First-principles data

orthorhombic Cu2TiSe2Te (No. 44), under biaxial strain of +3% in the (001) plane, other dimensions fixed by r2SCANh => calculated smallest direct gap 1.391 eV
trigonal Cs2La2TeSe3 (No. 156), (11-20) biaxial strain, ε = +3% by r2SCAN => calculated smallest direct gap 2.291 eV
KAu2As (Cmcm) by r2SCAN => calculated smallest direct gap 1.224 eV
Ba4PBiSe (I4mm) by ωB97X => calculated smallest direct gap 4.435 eV
orthorhombic AlNbO4 (No. 18), (100) biaxial strain, ε = -0.5% by HSE06 => calculated smallest direct gap 4.117 eV
ZnSnAsP (I212121) by GLLB-SC => calculated smallest direct gap 0.870 eV
urea (CH4N2O) (No. 113), P = 4 GPa by HISS => calculated smallest direct gap 7.712 eV, harmonic average of the effective mass of holes over crystal directions 4.098 mₑ [expt.: CH4N2O (P-421m) at ambient pressure: optical gap = 6.18 eV (optical data)]
monoclinic Sr2BiAsO2Te3 (No. 8), keeping the Sr2BiSbO2Te3 lattice by HSE06 => calculated smallest direct gap 1.493 eV
tetragonal CaCdMo2O8 (No. 82), keeping the SrCaMo2O8 lattice by HSE06 => calculated smallest direct gap 4.130 eV, median optical transition energy E_med 8.615 eV
tetragonal Hg3S2Se (No. 115) by TASK => calculated smallest direct gap 0.196 eV
rhombohedral InGaMgO4 (No. 160), (0001) biaxial strain, ε = +0.8% by optB88-vdW => calculated smallest direct gap 1.904 eV
CsK4LiBi2 (P3m1) by HSEsol => calculated smallest direct gap 0.469 eV